Computed values

With r2SCAN, we obtain for Ba2Cu3S5 (space group Cmmm) (remark: without LO-TO splitting) a highest Γ-point phonon frequency of 351 cm⁻¹. With PBEsol, we obtain for Nb6RuAu (space group Pm-3) (remark: without LO-TO splitting) a highest Γ-point phonon frequency of 279 cm⁻¹. Calculations on BaCaAg₂Sn₂ (space group No. 44) (-0.75% (100) biaxial strain) with PBEsol (remark: without LO-TO splitting) yield a highest Γ-point phonon frequency of 161 cm⁻¹. Calculations on SrAg₂In (space group No. 216) with PET-OMAD-S (machine-learned potential) (remark: without LO-TO splitting) yield a highest Γ-point phonon frequency of 158 cm⁻¹. With PBEsol, we obtain for Sr₂AgCuO₄ (space group No. 12) (remark: without LO-TO splitting) a highest Γ-point phonon frequency of 591 cm⁻¹. With PET-OMAD-S (machine-learned potential), we obtain for BaTl2Te4 (space group P4/nbm) (remark: without LO-TO splitting) a highest Γ-point phonon frequency of 150 cm⁻¹. With PET-OMAD-S (machine-learned potential), we obtain for Ga₂PN (space group No. 123) (+2.4% (001) biaxial strain) (remark: without LO-TO splitting) a highest Γ-point phonon frequency of 434 cm⁻¹. Calculations on CdZn4O5 (space group R3m) (+3% biaxial strain in the (0001) plane) with HSE06 (remark: without LO-TO splitting) yield a highest Γ-point phonon frequency of 568 cm⁻¹. With PET-MAD-S 1.6 (machine-learned potential), we obtain for Al₂BNP₂ (space group No. 8) (remark: without LO-TO splitting) a highest Γ-point phonon frequency of 816 cm⁻¹. Calculations on LuPb (space group No. 63) (using the ScPb cell parameters) with r2SCAN (remark: without LO-TO splitting) yield a highest Γ-point phonon frequency of 147 cm⁻¹. With PBEsol, we obtain for Au₂In (space group No. 227) (remark: without LO-TO splitting) a highest Γ-point phonon frequency of 214 cm⁻¹. Calculations on Nb₂CSi (space group No. 25) with PET-MAD-S 1.6 (machine-learned potential) (remark: without LO-TO splitting) yield a highest Γ-point phonon frequency of 565 cm⁻¹. Calculations on CdHgSTe (space group No. 25) (+0.8% (001) biaxial strain) with r2SCAN (remark: without LO-TO splitting) yield a highest Γ-point phonon frequency of 257 cm⁻¹. With PET-MAD-S 1.6 (machine-learned potential), we obtain for Nb₄N₅ (space group No. 87) (+1.6% (001) biaxial strain) (remark: without LO-TO splitting) a highest Γ-point phonon frequency of 584 cm⁻¹. With r2SCAN, we obtain for Li2YScSeS3 (space group Pm) (remark: without LO-TO splitting) a highest Γ-point phonon frequency of 334 cm⁻¹. Calculations on LiK₂BiF₆ (space group No. 148) with WC (remark: without LO-TO splitting) yield a highest Γ-point phonon frequency of 455 cm⁻¹. With PBEsol+D3(BJ), we obtain for BaRaCaWO6 (space group F-43m) (remark: without LO-TO splitting) a highest Γ-point phonon frequency of 838 cm⁻¹. Calculations on YHOSe (space group No. 11) with MACE-MPA-0+D3(BJ) (machine-learned potential) (remark: without LO-TO splitting) yield a highest Γ-point phonon frequency of 3351 cm⁻¹. With PBEsol, we obtain for BaAcGaO₄ (space group No. 107) (remark: without LO-TO splitting) a highest Γ-point phonon frequency of 549 cm⁻¹. With PET-MAD-S 1.6 (machine-learned potential), we obtain for KTlCu₄Nb₂S₈ (space group No. 6) (remark: without LO-TO splitting) a highest Γ-point phonon frequency of 436 cm⁻¹. Calculations on MgAgBi (space group No. 129) with PET-MAD-S 1.6 (machine-learned potential) (remark: without LO-TO splitting) yield a highest Γ-point phonon frequency of 173 cm⁻¹. Calculations on SiO₂ (silica) (space group No. 20) (external pressure of 6 GPa) with r2SCAN (remark: without LO-TO splitting) yield a highest Γ-point phonon frequency of 1286 cm⁻¹. Measurements on SiO2 (P42/mnm) at ambient pressure find a highest zone-centre phonon of 966.2 cm⁻¹ (Raman). With r2SCAN, we obtain for MgSiF6 (space group Fm-3m) (remark: without LO-TO splitting) a highest Γ-point phonon frequency of 740 cm⁻¹. Calculations on Mn₄Fe₃Ni (space group No. 123) with MEAM (force field) (remark: without LO-TO splitting) yield a highest Γ-point phonon frequency of 291 cm⁻¹. Calculations on NbAu₃ (space group No. 59) with r2SCAN (remark: without LO-TO splitting) yield a highest Γ-point phonon frequency of 182 cm⁻¹. Calculations on CaRh2Zn2B (space group P4/mmm) with PBEsol (remark: without LO-TO splitting) yield a highest Γ-point phonon frequency of 589 cm⁻¹. With PBEsol, we obtain for Cs₂OsO₂F₄ (space group No. 12) (-2.4% strain applied along the [001] axis) (remark: without LO-TO splitting) a highest Γ-point phonon frequency of 928 cm⁻¹. With r2SCAN, we obtain for YLuBiO₂ (space group No. 107) (remark: without LO-TO splitting) a highest Γ-point phonon frequency of 554 cm⁻¹. With r2SCAN, we obtain for IrRhPt10 (space group I4/mmm) (at 1.5 GPa) (remark: without LO-TO splitting) a highest Γ-point phonon frequency of 206 cm⁻¹. With HSE06, we obtain for Sr₃CaZn₂ (space group No. 123) (remark: without LO-TO splitting) a highest Γ-point phonon frequency of 125 cm⁻¹. Calculations on MnFe2Co3 (space group P4/mmm) with HISS (remark: without LO-TO splitting) yield a highest Γ-point phonon frequency of 299 cm⁻¹. With PBEsol, we obtain for LaCuSe₂ (space group No. 12) (remark: without LO-TO splitting) a highest Γ-point phonon frequency of 199 cm⁻¹.